Simulation summary

YCoGe2 (Cmcm, orthorhombic) | PBEsol+DMFT at 600 K with a fixed double counting, paramagnetic | DMFT bandgap E_g in the PM phase: 0.0 eV | correlation-induced mass enhancement calculated with DMFT: 1.18 | DMFT-calculated electronic heat capacity coefficient per f.u.: 5.0 mJ/(mol K²) | largest equal-time local moment ⟨m_z²⟩^(1/2) from dynamical mean-field theory (DMFT): 1.35 μ_B | largest persistent on-site moment along one axis in the paramagnetic DMFT solution: 0.10 μ_B
Ag2CdSiO4 (I-4, tetragonal) | DFT (r2SCAN) | compression modulus: 102 GPa
Ho4AlS2 (Cmcm), compare: mixture | BEEF-vdW against the same mixture relaxed again | E(compound) − E(competing-phase mixture) in BEEF-vdW: 18 meV per atom
CaSb2F8 (C2) | hybrid DFT (HSE06) | calculated E_g (direct): 6.19 eV
B1 GaP | DFT (r2SCAN) | volume per atom: 16.8 Å³ per atom [expt.: GaP (F-43m): volume 20.24 Å³/atom (diffraction)]
TaFeGe (Pnma, orthorhombic) | DFT (PBEsol) | density: 12.46 g/cm3 | decomposition energy ΔE_d (compound minus competing phases): -46 meV per atom | total density of states (TDOS) at E_F: 0.82 per eV per atom
CaMn2SnO6 (R3, rhombohedral) | r2SCAN+U | magnetization M: 0.80 μB/atom
In2CrS4 (Imma, orthorhombic) | DFT (r2SCAN) (remark: the magnetic order is undecided) | largest atomic magnetic moment: 3.32 μ_B | J_s: 0.00 T | spin polarization ratio at the Fermi energy (absolute value): 0.00 % | FM stabilisation energy against the most favourable competing order: -3 meV per magnetic atom